{"formula": "CuInAsCl", "case": "sheet", "xc": "LDA (VWN)", "remark": "doubtful", "density of states N(E) averaged over approximately E_F ± 0.2 eV [states/eV per atom]": 0.490}
{"formula": "CeRuPO", "sg": "P4/nmm", "case": "at 10 GPa", "xc": "DFT (PBE)", "remark": "doubtful: the average over energy may be far from the value at the Fermi level itself, and can even change the other way", "density of states N(E) averaged over approximately E_F ± 0.2 eV [states/eV per atom]": 1.084}
{"formula": "Li2Pt", "sg": "P6_3/mmc", "xc": "DFT (PBEsol)", "density of states N(E) averaged over approximately E_F ± 0.2 eV [states/eV per atom]": 0.151}
{"formula": "GaVC2", "sg": "P3m1", "xc": "DFT (PBEsol)", "density of states N(E) averaged over approximately E_F ± 0.2 eV [states/eV per atom]": 0.284}
{"formula": "HfTi4N5", "sg": "I4/m", "xc": "DFT (PBE)", "density of states N(E) averaged over approximately E_F ± 0.2 eV [states/eV per atom]": 0.432}
{"formula": "HfZrC2", "sg": "P4/mmm", "case": "+1% uniaxial strain along [001]", "xc": "DFT-LDA", "density of states N(E) averaged over approximately E_F ± 0.2 eV [states/eV per atom]": 0.143, "strain energy [meV atom⁻¹]": 1.831, "σ (uniaxial, tension positive) [GPa]": 4.895}
{"formula": "FePtNi2", "sg": "Cmmm", "xc": "DFT (PBEsol)", "density of states N(E) averaged over approximately E_F ± 0.2 eV [states/eV per atom]": 1.068, "average Fermi velocity [10⁵ m/s]": 2.725, "degree of spin polarisation around E_F [%]": -60.71, "largest local magnetic moment (spin contribution) [μB]": 2.904}
{"formula": "AgCuIn2", "sg": "Pmm2", "xc": "LDA (VWN)", "density of states N(E) averaged over approximately E_F ± 0.2 eV [states/eV per atom]": 0.298, "average Fermi velocity [10⁵ m/s]": 9.673}
{"formula": "BiMnO3", "sg": "Pm-3m", "xc": "DFT-LDA", "remark": "doubtful", "density of states N(E) averaged over approximately E_F ± 0.2 eV [states/eV per atom]": 0.232}
{"formula": "NbO2", "sg": "R3m", "xc": "PBE+D3(BJ)", "density of states N(E) averaged over approximately E_F ± 0.2 eV [states/eV per atom]": 0.774, "average Fermi velocity [10⁵ m/s]": 2.237, "unscreened plasma energy averaged over polarisation directions [eV]": 3.241, "ab-plane unscreened plasma frequency [eV]": 3.956, "ħω_p,c [eV]": 0.459, "⟨ρλ⟩ (orientational average) [10⁻¹⁶ Ω m²]": 11.36}
{"formula": "Ti4C3N", "sg": "Pm-3m", "case": "-1.5% uniaxial strain along [001]", "xc": "DFT (PBE)", "density of states N(E) averaged over approximately E_F ± 0.2 eV [states/eV per atom]": 0.218}
{"formula": "NiPt", "sg": "R-3m", "case": "-1.2% uniaxial strain along [0001]", "xc": "DFT (PBEsol)", "density of states N(E) averaged over approximately E_F ± 0.2 eV [states/eV per atom]": 1.466, "average Fermi velocity [10⁵ m/s]": 3.328, "degree of spin polarisation around E_F [%]": -61.46, "largest local magnetic moment (spin contribution) [μB]": 0.765, "strain energy [meV atom⁻¹]": 2.052, "σ (uniaxial, tension positive) [GPa]": -4.183, "expt.": "unstrained Ni0.5Pt0.5 (alloy, Fm-3m): ordered moment 0.28 μB (for Ni, magnetic diffuse neutron scattering)"}